P4SO6 (P21/c) (at 1 GPa) was studied in HSE06+D3(BJ), where its conduction-band effective mass equals 1.22 mₑ.
TiNbCo5Al (#25) was studied in r²SCAN (remark: doubtful: the cells may be in different spin or electronic states, so their differences needn't come from the stated change), where its N(E) within ~0.2 eV of EF equals 0.728 states/eV per atom.
CH8N4O4S (#2) was studied in rVV10, where its mean atomic volume equals 9 Å^3/atom.
CoPd (#51) (-3% (001) biaxial strain) was studied in PBEsol+SOC, where its net magnetic moment μ equals 1.1 μB/atom. When unstrained CoPd (phase not stated) is measured, the saturation moment per atom is 1.16 μB.
Within GGA-PBEsol, Ta8Ru3Zn (#123) is found to have an elastic constant C33 of 323.1 GPa, an elastic constant C44 of 104.1 GPa and a νH of 0.383.
Co3Ni4 (#139) (at a pressure of 4 GPa) was studied in GGA-PBEsol, where its unit-cell edge length a equals 2.424 Å, its c equals 24.25 Å, its mass per unit volume equals 9.590 g/cm^3, its average nearest-neighbor distance equals 2.424 Å, its distance from nickel to the closest atom in its first coordination shell equals 2.424 Å and its maximum first-shell bond length around nickel equals 2.458 Å.
W2Au10Zn3Pd (Amm2) (-0.5% biaxial strain in the (001) plane) was studied in GGA-PBEsol, where its N(E) within ~0.4 eV of EF equals 0.488 states/eV per atom, its total energy per atom referenced to zero strain equals 0.430 meV atom⁻¹ and its mean in-plane stress σ∥ (positive = tensile) equals -0.870 GPa.
GaB2As2Sb (#44) was studied in HSE, where its N(E) within ~0.2 eV of EF equals 0.029 states/eV per atom.
Within r²SCAN, TiW2Ga3 (#65) is found to have a N(E) within ~0.2 eV of EF of 0.531 states/eV per atom.
Within GGA-PBEsol, LiGaC4N4 (#215) (remark: doubtful) is found to have a hole effective mass mh* harmonically averaged over directions of 3.247 mₑ.
Mg2ScCrO6 (C2/m) was studied in r²SCAN, where its net magnetic moment μ equals 0.1 μB/atom.
CsLuCl2Br2 (R3m) (at 2 GPa) was studied in r2SCAN+rVV10 (remark: doubtful), where its conduction-band effective mass equals 1.55 mₑ.
Within DFT-LDA, InPSTe2 (Imm2) (at 0.5 GPa) (remark: doubtful) is found to have a N(E) within ~0.2 eV of EF of 0.381 states/eV per atom.
CaNi3Si2 (#191) (-1% (10-10) biaxial strain) was studied in r²SCAN, where its c equals 3.535 Å, its mass per unit volume equals 5.516 g/cm^3, its average nearest-neighbor distance equals 2.423 Å, its distance from nickel to the closest atom in its first coordination shell equals 2.308 Å, its maximum first-shell bond length around nickel equals 2.600 Å and its strain perpendicular to the (10-10) plane equals 0.893 %.
PuSi (#62) was studied in GGA-PBEsol, where its mean atomic volume equals 21 Å^3/atom. As measured, it has a volume of 21.85 Å³/atom (diffraction).
Within r2SCAN+D3(BJ), CdCu4In (#216) is found to have a N(E) within ~0.2 eV of EF of 0.385 states/eV per atom.